First-principles data

| compound | symmetry | case | method | remark | result | experiment |
|---|---|---|---|---|---|---|
| TcSi | P-6m2 | - | DFT (r2SCAN) | - | density 7.49 g/cm³; energy above competing phases 24 meV/atom; cohesive energy 5.96 eV/atom; states at Fermi level 0.28 per eV per atom | TcSi (P213): density = 7.848 g/cm³ (X-ray) |
| Hf2ZrO3 | P-62m | temperature: 300 | hybrid DFT (HSE06) | k-mesh untested | lattice thermal conductivity in its best direction at 300 K by the Boltzmann equation in HSE06 26.08 W/(m K); mean lattice thermal conductivity with one isotope of each element at 300 K by the Boltzmann equation in HSE06 26.39 W/(m K); lattice thermal conductivity along a at 300 K by the Boltzmann equation in HSE06 26.08 W/(m K); lattice thermal conductivity along b at 300 K by the Boltzmann equation in HSE06 26.08 W/(m K); lattice thermal conductivity along c at 300 K by the Boltzmann equation in HSE06 23.30 W/(m K) | - |
| cubic spinel ZnAl2S4 | - | - | r²SCAN+rVV10 | - | density-of-states mass of the electrons 0.89 mₑ; density-of-states mass of the holes 5.62 mₑ; electrons' least distance to the next band, among the states near their edge 0.00 eV; electron mass in the lightest direction 0.43 mₑ; electron mass in the heaviest direction 0.43 mₑ; distance from the electrons' edge to the other spin's 0.00 eV | - |
| ZnHfN2 | P3m1 | temperature: 300, mass of: Hf, mass: 72.6 | Boltzmann equation in r²SCAN, with Hf's mass set to 72.6 | - | mean lattice thermal conductivity at 300 K by the Boltzmann equation in r2SCAN, with one element's mass changed 8.82 W/(m K); lattice thermal conductivity in its best direction at 300 K by the Boltzmann equation in r2SCAN, with one element's mass changed 9.40 W/(m K); lattice thermal conductivity in its worst direction at 300 K by the Boltzmann equation in r2SCAN, with one element's mass changed 7.67 W/(m K); ratio of the best direction's lattice thermal conductivity to the worst's at 300 K by the Boltzmann equation in r2SCAN, with one element's mass changed 1.22; mean lattice thermal conductivity with one isotope of each element at 300 K by the Boltzmann equation in r2SCAN, with one element's mass changed 8.95 W/(m K); mean width of the phonons, as a share of their frequency, at 300 K by the Boltzmann equation in r2SCAN, with one element's mass changed 3.35 % | - |
| Sr3Hg3Sb4 | I-43d | - | DFT (r2SCAN) | - | formation energy -0.71 eV per atom | - |
| P2S3 | Pnn2 | - | r²SCAN+rVV10 | - | bulk modulus 20 GPa | - |
| ReBe3 (111) | Pm-3m | - | DFT-PBEsol | - | surface energy 2.26 J/m² | - |
| LaMg2N2 | P-3m1 | - | DFT (r2SCAN) | - | shear modulus 79 GPa; Young's modulus 194 GPa | - |
| antiperovskite Sc3InB | Pm-3m | - | DFT (r2SCAN) | - | volume 20.5 Å³ per atom | volume = 18.96 Å³/atom (diffraction) |
| GeSeS | Pmmn | - | r²SCAN+D4 | - | density 4.22 g/cm³; energy above competing phases 44 meV/atom | GeSeS (α): density = 4 g/cm³ |
| CrV2O4 | Imma | - | r²SCAN+U | - | largest atomic moment 2.43 μB; magnetisation 0.00 T; lead of parallel spins over the best other order -62 meV per magnetic atom | - |
| zinc-blende CdS | - | - | DFT (r2SCAN) | - | density 4.72 g/cm³; energy above competing phases -414 meV/atom; cohesive energy 2.82 eV/atom | density = 4.82 g/cm³ (cubic); CdS (P63mc): cohesive energy = 538 kJ/mol (heats of formation) |
| Ta5Sn2Ge | I4/mcm | - | r²SCAN, with independent particles | - | film's extinction coefficient k at 193 nm 2.17; film's refractive index n at 193 nm 2.20; thickness for an optical density of 3 at 193 nm 48 nm | - |
| CsLiBe2I4Br2 | P1 | - | r²SCAN+rVV10 | - | density 4.10 g/cm³; cohesive energy 3.07 eV/atom | - |
| BaAu2SnTe4 | P-421c | - | a fit to the RPA's screening (on r²SCAN's bands) | - | inverse range of the screening 1.15 Å⁻¹ | - |
| NaLiTlBi | F-43m | - | r²SCAN+rVV10 | - | bulk modulus 30 GPa | - |
| Na2N | Imm2 | - | rev-vdW-DF2 | - | density 1.35 g/cm³; energy above competing phases 73 meV/atom; states at Fermi level 0.42 per eV per atom | - |
| RuBr2 | P-3m1 | - | rev-vdW-DF2 | - | magnetic moment 0.00 μB per atom | - |
| ScIn3Ti2Se10 (001) | C2/m | - | r²SCAN+rVV10 | - | surface energy 0.42 J/m² | - |
| InGeAsSe | R3m | - | HSE06+D3 | - | calculated band gap 0.70 eV | - |
| FeAsO4 | Cmmm | - | hybrid DFT (HSE06) | - | calculated least direct gap 3.00 eV; calculated band gap with spin-orbit coupling 2.97 eV; density 5.52 g/cm³; energy above competing phases 86 meV/atom | FeAsO4 (monoclinic, P21/c): density = 4.32 g/cm³ (single crystal, specific gravity) |
| Mg2Hg | I4/mmm | - | DFT (r2SCAN) | - | formation energy -0.16 eV per atom | Mg2Hg (phase not stated): formation enthalpy = -79.9 kJ/mol (298 K, Knudsen effusion mass spectrometry) |
| Cu2Be7SnTe10 | P-421m | temperature: 300 | Boltzmann equation in r²SCAN | - | mean lattice thermal conductivity at 300 K by the Boltzmann equation in r2SCAN 10.35 W/(m K); lattice thermal conductivity in its worst direction at 300 K by the Boltzmann equation in r2SCAN 4.97 W/(m K); ratio of the best direction's lattice thermal conductivity to the worst's at 300 K by the Boltzmann equation in r2SCAN 2.62; mean width of the phonons, as a share of their frequency, at 300 K by the Boltzmann equation in r2SCAN 0.70 %; share of the lattice thermal conductivity that is tunnelling between modes at 300 K by the Boltzmann equation in r2SCAN 3.00 % | - |
| Li3MgPt4Te4 | P-43m | - | r²SCAN+rVV10, for the best-conducting or the mean polarisation | above a zero of ε1 at 1.95 eV that is too damped to count | energy of the lowest plasmon for the best-conducting or the mean polarisation 15.06 eV | - |